Task: estimate the r²SCAN result for ScHfW6N2 in P4mm (remark: the magnetic order is undecided).
Answer: net magnetization 0.05 μB per atom

Task: estimate the r2SCAN with independent particles and HSE06's gap result for potassium copper hafnium sulfide (KCuHfS₃) in Cmcm (gap: HSE06, wavelength: 589, thickness: 500).
Answer: spread in the absorption edge across light polarizations 0.82 eV, α at λ = 589 nm 1.91 per μm, maximum theoretical power conversion efficiency (PCE) of a solar absorber layer 500 nm thick 24.7 % and high-frequency dielectric constant ε∞ in the independent-particle approximation 6.46

Task: estimate the r2SCAN+rVV10 result for Mg4TeSe3 in I-42m.
Answer: net magnetization 0.00 μB per atom

Q: What does r²SCAN give for Mn2O2F in Imma?
A: The cell volume per atom is 11.0 Å^3/atom.

Task: estimate the r²SCAN result for PbSb2O6-type calcium metaantimonate.
Answer: D_calc 5.24 g cm⁻³, energy relative to competing phases -78 meV per atom and crystal binding energy relative to isolated atoms 4.76 eV/atom

Q: What does HSE06 with spin-orbit coupling give for lithium tungsten oxide (Li₄WO₅) in I4?
A: The HSE06 VBM valley splitting is 4 meV and the Eg^dir − Eg (HSE06+SOC) is 0.05 eV.

Task: estimate the r²SCAN result for nickel cobalt iron selenide (NiCo₂FeSe₄) in I4̄2m.
Answer: cell volume per atom 20.4 Å^3/atom

Q: What does GGA-PBE give for Y₂CF₂ in P3̄m1?
A: The heat of formation is -2.43 eV/atom.

Q: What does r2SCAN+rVV10 give for LaHBr₂ in P6₃/mmc?
A: The D_calc is 4.91 g cm⁻³, the energy relative to competing phases is -43 meV per atom and the crystal binding energy relative to isolated atoms is 4.22 eV/atom.

Q: What does DD-r2SCANH with spin-orbit coupling give for cesium nickel telluride (Cs₂NiTe₂) in Immm?
A: The DD-r²SCANH Eg(min. direct) − Eg(fundamental) is 0.69 eV.

Task: estimate the r2SCAN+rVV10 result for Y₂PF₂ in R3̄m.
Answer: D_calc 4.60 g cm⁻³, energy relative to competing phases 263 meV per atom, crystal binding energy relative to isolated atoms 5.72 eV/atom and Fermi-level density of states 0.30 per eV per atom

Task: estimate the r2SCAN+rVV10 result for lead mercury sulfide (Pb₄HgS₅) in Amm2.
Answer: cell volume per atom 26.3 Å^3/atom

Q: What does r2SCAN+U give for lutetium niobate in P4/nbm?
A: The cell volume per atom is 11.7 Å^3/atom.

Task: estimate the GGA-PBEsol result for Ti3O in P6/mmm.
Answer: cell volume per atom 13.2 Å^3/atom
Experimentally, Ti3O (P-31c) has a volume of 13.72 Å³/atom (diffraction).

Q: What does r²SCAN give for lanthanum nickel hydride (La₂NiH₆) in P3m1?
A: The calculated minimum direct energy gap is 1.16 eV.

Q: What does r2SCAN, calibrated give for strontium iron oxide (Sr₄Fe₄O₁₁) in P4/mmm (element: Fe)?
A: The Fe-57 chemical isomer shift is 0.20 mm/s.